Simulation summary

LDA (VWN) predicts that Sc3IrGaAl2Ge2 (space group Amm2) has a theoretical band gap of 0.00 eV.
PBEsol+D3 predicts that wurtzite CdSe (space group P63mc) (at 8 GPa) has a theoretical band gap of 1.10 eV. Measurements on CdSe (wurtzite, P63mc) at ambient pressure find a band gap of 1.75 eV (300 K).
GFN1-xTB (tight binding) predicts that ordered Si0.5Ge0.5C (space group P-4m2) has a theoretical band gap of 2.22 eV.
r²SCAN gives ordered In0.5Ga0.5Se (space group C2/c) (constrained to the InGaS2 lattice) (remark: doubtful: so small a gap may close between the k-points) a theoretical band gap of 0.05 eV.
HSE06 predicts that RuV2 (space group P-3m1) (constrained to the Ta2Ru lattice) has a theoretical band gap of 0.00 eV.
HSE12s gives IrTiTa2 (space group Fm-3m) a theoretical band gap of 0.00 eV.
LAK gives CuLaBaO4 (space group I4mm) (ε_biax = +3% in the (001) plane) a theoretical band gap of 0.00 eV.
HSE12s predicts that Cu3AsSe3S (space group R3m) (at p = 1 GPa) has a theoretical band gap of 0.00 eV.
HSE06 gives YBiO3 (space group R-3) a theoretical band gap of 3.86 eV. In the lab, YBiO3 (defective fluorite-type cubic, Fm-3m) shows a smallest direct gap of 3.6 eV (film, spectroscopic ellipsometry and optical transmission).
PBEsol predicts that BiLu2SbO6 (space group R3) has a theoretical band gap of 2.81 eV.
optB88-vdW gives NbTa2 (space group C2/m) a theoretical band gap of 0.00 eV.
optB86b-vdW predicts that ordered GaP0.4Sb0.6 (space group I-4m2) (remark: doubtful: the gap is so narrow that the bands may be crossed or inverted) has a theoretical band gap of 0.03 eV. When GaP0.4Sb0.6 (alloy, zinc blende, F-43m) is measured, the band gap is 1.04 eV (film, 300 K, spectroscopic ellipsometry).
r²SCAN predicts that CuIrTa (space group Cmcm) has a theoretical band gap of 0.00 eV.
rVV10 gives Sn3GeS2Se6 (space group Pm) a theoretical band gap of 0.00 eV.
HISS predicts that SnSiGe3O9 (space group C2) has a theoretical band gap of 5.04 eV.
r²SCAN gives CdMgRb2As2 (space group P-4m2) a theoretical band gap of 0.91 eV.
LDA (VWN) predicts that Sn6Se5Te (space group C2/m) has a theoretical band gap of 0.00 eV.
HSE06 gives NbScO4 (space group C2/m) a theoretical band gap of 4.82 eV. In experiments on NbScO4 (monoclinic wolframite-type, P2/c), the band gap is 4.8 eV (powder, UV-vis diffuse reflectance).
HISS gives ScFe4Au (space group F-43m) a theoretical band gap of 0.00 eV.
r²SCAN gives K4CaSnSe2Te2 (space group Pm) (on the lattice of K4SnPbSe2Te2) a theoretical band gap of 1.53 eV.
HISS+SOC gives Hg4MgSTe4 (space group I-4m2) (at p = 3 GPa) a theoretical band gap of 0.75 eV.
PBEsol+SOC gives MgTiAu2 (space group P63/mmc) (on the lattice of MgScAu2) a theoretical band gap of 0.00 eV.
r²SCAN0 gives YSbO3 (space group R3m) (at p = 1.5 GPa) a theoretical band gap of 5.68 eV.
r²SCAN+rVV10 predicts that Al2InSe3 (space group C2/m) has a theoretical band gap of 1.79 eV.
LDA predicts that Ga4NP2Bi (space group Pmm2) has a theoretical band gap of 0.00 eV.
HSE06 predicts that ordered Al0.8Ga0.2N (space group R-3m) has a theoretical band gap of 4.76 eV.
v2-sregTM gives BiPbAu (space group P3m1) (constrained to the AuSnBi lattice) a theoretical band gap of 0.00 eV.
SG4 gives LaRh2ZnIn2 (space group Cccm) a theoretical band gap of 0.00 eV.
HSE06 gives Zr3HfNa2N6 (space group Cm) a theoretical band gap of 2.85 eV.
HSE06 predicts that Li6TePo2 (space group Immm) has a theoretical band gap of 2.87 eV.
PBEsol gives SiC (space group C2/m) (-2.4% uniaxial strain along [100]) a theoretical band gap of 0.00 eV. As measured, unstrained SiC (phase not stated) has a band gap of 3.2 eV.
HISS+SOC gives Sn3Ni2Cu4Sb3 (space group R32) a theoretical band gap of 0.00 eV.